With SevenNet-l3i5 (machine-learned potential), we obtain for CaLaPd2As2 (space group P-3m1) (-1.5% biaxial strain in the (0001) plane) a mean atomic volume of 21.9 Å^3/atom.
Calculations on Co₂PtTiSi₂ (space group P4̄m2, No. 115) with DFT (PBEsol) yield a mean atomic volume of 14.1 Å^3/atom.
Calculations on V2MoNi (space group P4/mmm) (at 6 GPa) with r2SCAN meta-GGA yield a mean atomic volume of 12.8 Å^3/atom.
With HSE06 hybrid DFT, we obtain for Ta₄V₅ (space group I4/mmm, No. 139) a mean atomic volume of 15.4 Å^3/atom.
Calculations on SrBaHfVO₆ (space group F4̄3m, No. 216) with r2SCAN meta-GGA yield a mean atomic volume of 12.9 Å^3/atom.
Calculations on IrGe (space group P6₃/mmc, No. 194) with r2SCAN meta-GGA yield a mean atomic volume of 16.2 Å^3/atom. In the lab, IrGe (Pnma) shows a volume of 15.37 Å³/atom (diffraction).
Calculations on WSSe (space group P6̄m2, No. 187) with PET-OMat-S+D3(BJ) (machine-learned potential) yield a mean atomic volume of 18.7 Å^3/atom.
With TPSS, we obtain for hexagonal ZrO (at 15 GPa) a mean atomic volume of 12.1 Å^3/atom. Experiment gives ZrO (Fm-3m) at ambient pressure a volume of 12.33 Å³/atom (diffraction).
With DFT (PBEsol), we obtain for Ba2AlNbO6 (space group Fm-3m) a mean atomic volume of 12.5 Å^3/atom.
With PET-OMAD-S+D3(BJ) (machine-learned potential), we obtain for ordered CdS₀.₂₅Se₀.₅Te₀.₂₅ (space group P4̄m2, No. 115) (+0.5% uniaxial strain along [001]) a mean atomic volume of 27.7 Å^3/atom.
Calculations on Mg2ZrTiO6 (space group P4/mmm) with rigid-ion Morse (force field) yield a mean atomic volume of 12.7 Å^3/atom.
Calculations on ZrS₂ (space group P6₃mc, No. 186) with SCAN+rVV10 yield a mean atomic volume of 23.2 Å^3/atom.